Calculated properties

RbVCl3 (P63/mmc), +1.5% biaxial strain in the (0001) plane / PBE / magnetization M: 0.6 μ_B/atom
θ-iron carbide, -2% uniaxial strain along [001] / LDA / magnetization M: 1.4 μ_B/atom [lab value: unstrained Fe3C (cementite, Pnma): saturation moment per atom 1.2 μB (291 K, average per Fe atom at 18 C)]
VSbS<sub>3</sub> (P3m1) / LDA / magnetization M: 0.4 μ_B/atom
CoRu<sub>3</sub>Si<sub>4</sub> (Pm) / LDA / magnetization M: 0.0 μ_B/atom
Ni<sub>3</sub>Pd (Cmmm) / LDA / magnetization M: 0.4 μ_B/atom [lab value: Ni0.75Pd0.25 (alloy, Fm-3m): saturation moment per atom 0.59 μB]
Mn<sub>2</sub>Ni<sub>2</sub>N (Cmmm), at 6 GPa / PBE / magnetization M: 1.2 μ_B/atom
FeCo<sub>3</sub> (C2/m) / PBEsol / magnetization M: 1.9 μ_B/atom
PdCrO<sub>2</sub> (C2/m), +1.5% uniaxial strain along [010] / r2SCAN / magnetization M: 0.0 μ_B/atom